Within PBEsol+U+D3(BJ), Li3CuBr6 (space group R3) is found to have a magnetic moment per atom of 0.20 Bohr magnetons per atom.
Ti3Nb2V2N7 (space group R3m) (+2.25% biaxial strain in the (0001) plane) was studied in PBEsol (remark: doubtful), where its E_strain equals 13.75 meV atom⁻¹.
Within SOGGA, La2PtGa10 (space group I4/mmm) is found to have an electronic density of states near the Fermi level (within about 0.4 eV) of 0.263 states/eV per atom.
Ti3Co2Au3 (space group P-62m) (+1.12% shear, axes [11-20] and [0001]) was studied in PBEsol, where its theoretical electronic band gap equals 0.00 eV.
Within WC, ordered SrZn1.5Cd2.5 (space group P-4m2) (at the lattice parameters of Sr2Zn3Al5) (remark: doubtful) is found to have an electronic density of states near the Fermi level (within about 0.2 eV) of 0.494 states/eV per atom.
Within PET-OMat-S (machine-learned potential), Fe3CoPt4Ni4 (space group Pmm2) is found to have an E_form of -0.17 eV/atom.
Within PBEsol+SOC, MnNiPt6 (space group I4/mmm) is found to have a magnetic moment per atom of 0.62 Bohr magnetons per atom.
Ge4Si5C3 (space group Cm) (at 4 GPa) was studied in GFN1-xTB (tight binding), where its cell volume per atom equals 18.8 Å^3/atom.
Within LDA (VWN), LiZrIrSi (space group F-43m) is found to have a hole conductivity effective mass (directional harmonic mean) of 0.667 m₀.
Pb2S3 (space group C2/c) was studied in HSE06 (remark: doubtful: it includes the strain energy of another functional's geometry), where its E_form equals -0.34 eV/atom.
Within PBEsol, PdTe5 (space group C2/m) (-2% biaxial strain in the (001) plane) (remark: doubtful: it relaxed to a cell whose proportions differ from the given one's by over 8%) is found to have a spectral reflectance at 589 nm of 81.52 %, a RI at 589 nm of 1.659, an imaginary part of the refractive index at 589 nm of 5.370, a RI at 193 nm of 1.850 and an imaginary part of the refractive index at 193 nm of 1.722.
Eu3Mg4Y (space group P4/mmm) was studied in r2SCAN, where its single-crystal elastic constant C13 equals 22.25 GPa, its single-crystal elastic constant C33 equals 34.05 GPa, its single-crystal elastic constant C44 equals 29.61 GPa, its maximum spin magnetic moment on a single atom equals 7.058 Bohr magnetons and its VRH Poisson's ratio equals 0.251.
NaCrS2 (space group P-3m1) was studied in HSE06, where its maximum spin magnetic moment on a single atom equals 2.957 Bohr magnetons. Experimentally, NaCrS2 (O3-type layered, rhombohedral, R-3m) has an ordered moment of 3 μB (for Cr, quoted experimental value).
Hf4Fe3Co (space group P4/mmm) was studied in MACE-MPA-0 (machine-learned potential), where its single-crystal elastic constant C44 equals 73.10 GPa, its VRH Poisson's ratio equals 0.269, its speed of sound (longitudinal, polycrystalline) equals 4.437 km/s, its S-wave velocity of the polycrystalline material equals 2.493 km/s and its Debye temperature derived from elastic moduli equals 332.0 K.
Lu2Bi4O9 (space group C2/m) was studied in r2SCAN (remark: doubtful), where its hole conductivity effective mass (directional harmonic mean) equals 2.867 m₀.
Within HSE06, YRuZn4 (space group F-43m) is found to have a VRH Poisson's ratio of 0.261, a speed of sound (longitudinal, polycrystalline) of 5.026 km/s, a S-wave velocity of the polycrystalline material of 2.859 km/s and a Debye temperature derived from elastic moduli of 378.0 K.